DFT results

* Ga₁₅MnAs₁₅Se in Cm, No. 8: DFT-r2SCAN (remark: the magnetic order is undecided) site magnetic moment (max.) 3.79 μB, saturation magnetization 0.00 T, unsigned degree of spin polarisation at E_F 0.00 %, lowest energy among non-FM spin configurations, referenced to FM -4 meV per magnetic atom
* Al36IrB11N48 in P1: DFT-r2SCAN site magnetic moment (max.) 0.05 μB, saturation magnetization 0.00 T
* Mo2FeB2 in P4/mbm: DFT-r2SCAN site magnetic moment (max.) 2.55 μB, saturation magnetization 0.00 T, unsigned degree of spin polarisation at E_F 0.00 %, lowest energy among non-FM spin configurations, referenced to FM -88 meV per magnetic atom
* V₃Pb₅O₁₃ in P1̄, No. 2: r2SCAN+U site magnetic moment (max.) 0.43 μB, saturation magnetization 0.00 T, lowest energy among non-FM spin configurations, referenced to FM -8 meV per magnetic atom
* Co₃Fe₃Si₂ in Pn3̄m, No. 224: DFT-r2SCAN site magnetic moment (max.) 2.94 μB, saturation magnetization 1.48 T, unsigned degree of spin polarisation at E_F 97 %, lowest energy among non-FM spin configurations, referenced to FM 148 meV per magnetic atom [lab value: Fe1.5Co1.5Si (alloy, Fm-3m): saturation moment per atom = 1.405 μB (1.8 K, SQUID magnetometry)]
* TaSi₂N₄ in P6₃/mmc, No. 194: DFT-r2SCAN site magnetic moment (max.) 0.28 μB, saturation magnetization 0.00 T, lowest energy among non-FM spin configurations, referenced to FM -46 meV per magnetic atom
* Ti12Co14Al33 in R3m: DFT-r2SCAN site magnetic moment (max.) 1.89 μB, saturation magnetization 0.00 T, unsigned degree of spin polarisation at E_F 0.00 %, lowest energy among non-FM spin configurations, referenced to FM -9 meV per magnetic atom
* Pt₂Y₄N in P4/mmm, No. 123: DFT-r2SCAN site magnetic moment (max.) 0.14 μB, saturation magnetization 0.09 T, unsigned degree of spin polarisation at E_F 32 %
* MnCdSiO₅ in C2/c, No. 15: DFT-r2SCAN site magnetic moment (max.) 2.38 μB, saturation magnetization 0.00 T, lowest energy among non-FM spin configurations, referenced to FM -38 meV per magnetic atom
* VSeS in Imma: DFT-r2SCAN site magnetic moment (max.) 1.20 μB, saturation magnetization 0.21 T, unsigned degree of spin polarisation at E_F 80 %, lowest energy among non-FM spin configurations, referenced to FM 41 meV per magnetic atom
* Nd2Ir2O7 in Fd-3m: r2SCANh (remark: 4f moments left out; the magnetic order is undecided) site magnetic moment (max.) 0.50 μB, saturation magnetization 0.00 T, lowest energy among non-FM spin configurations, referenced to FM -1 meV per magnetic atom [lab value: ordered moment = 2.4 μB (pyrochlore, powder, for Nd, neutron scattering)]
* gadolinium disilicate (Gd₂Si₂O₇) in P2₁/c, No. 14: DFT-r2SCAN (remark: the magnetic order is undecided) site magnetic moment (max.) 6.88 μB, saturation magnetization 0.00 T
* MnMgO₂ in I4₁/amd, No. 141: r2SCAN+U site magnetic moment (max.) 4.19 μB, saturation magnetization 0.00 T, lowest energy among non-FM spin configurations, referenced to FM -59 meV per magnetic atom
* CrAlF₆ in R3̄, No. 148: DFT-r2SCAN site magnetic moment (max.) 2.40 μB, saturation magnetization 0.39 T, lowest energy among non-FM spin configurations, referenced to FM 1 meV per magnetic atom
* GaNi₂ReTi₂ in Cmcm, No. 63: DFT-r2SCAN (remark: the magnetic order is undecided) site magnetic moment (max.) 0.35 μB, saturation magnetization 0.00 T, unsigned degree of spin polarisation at E_F 0.00 %, lowest energy among non-FM spin configurations, referenced to FM -1 meV per magnetic atom
* ErCl2 in P63/mmc: vdW-DF-cx (remark: 4f moments left out) site magnetic moment (max.) 0.31 μB, saturation magnetization 0.00 T, lowest energy among non-FM spin configurations, referenced to FM -2 meV per magnetic atom
* CrMn₇Si₁₆O₄₀ in P1, No. 1: r2SCAN+U (remark: the magnetic order is undecided) site magnetic moment (max.) 4.19 μB, saturation magnetization 0.17 T, lowest energy among non-FM spin configurations, referenced to FM -2 meV per magnetic atom
* Ni(NO3)2 in P-1: r2SCAN+U+rVV10 site magnetic moment (max.) 1.70 μB, saturation magnetization 0.23 T, lowest energy among non-FM spin configurations, referenced to FM 1 meV per magnetic atom
* ScCaGe in P4/nmm, No. 129: DFT-r2SCAN site magnetic moment (max.) 0.47 μB, saturation magnetization 0.16 T, unsigned degree of spin polarisation at E_F 98 %, lowest energy among non-FM spin configurations, referenced to FM 5 meV per magnetic atom
* FeLi₃O₄ in I4̄3m, No. 217: r2SCAN+U site magnetic moment (max.) 2.49 μB, saturation magnetization 0.00 T, lowest energy among non-FM spin configurations, referenced to FM -10 meV per magnetic atom
* Ni7FeGe8Te8O48 in P-3: r2SCAN+U site magnetic moment (max.) 3.54 μB, saturation magnetization 0.03 T, lowest energy among non-FM spin configurations, referenced to FM -5 meV per magnetic atom
* Ni₃Gd in P6₃/mmc, No. 194: DFT-r2SCAN site magnetic moment (max.) 7.14 μB, saturation magnetization 1.33 T, unsigned degree of spin polarisation at E_F 42 % [lab value: Ni3Gd (R-3m): saturation moment per atom = 1.655 μB (polycrystal, 2 K, SQUID hysteresis loops)]
* La2MnHfW6O24 in P1: DFT-r2SCAN (remark: the magnetic order is undecided) site magnetic moment (max.) 4.25 μB, saturation magnetization 0.12 T, lowest energy among non-FM spin configurations, referenced to FM -1 meV per magnetic atom
* V₃F₁₄ in I4/m, No. 87: r2SCAN+rVV10 site magnetic moment (max.) 0.74 μB, saturation magnetization 0.00 T, lowest energy among non-FM spin configurations, referenced to FM -1 meV per magnetic atom